First-principles data

Ba2IrCuAl4 in Amm2 (+2.4% biaxial strain in the (100) plane) was studied in GGA-PBEsol, where its average volume per atom equals 24 Å³/atom.

In experiments on C8H6BrN (P-1), the volume is 12.22 Å³/atom (296 K, diffraction). C8H6BrN in P-1 was studied in HSE06+D3, where its average volume per atom equals 12 Å³/atom.

Pb4SSeTe2 in Imma (Imma order with 46% unlike pairs) was studied in PET-OMat-S (machine-learned potential), where its average volume per atom equals 32 Å³/atom.

Co7Pd in P-6m2, no. 187 (+1% (10-10) biaxial strain) was studied in MEAM (force field), where its average volume per atom equals 12 Å³/atom.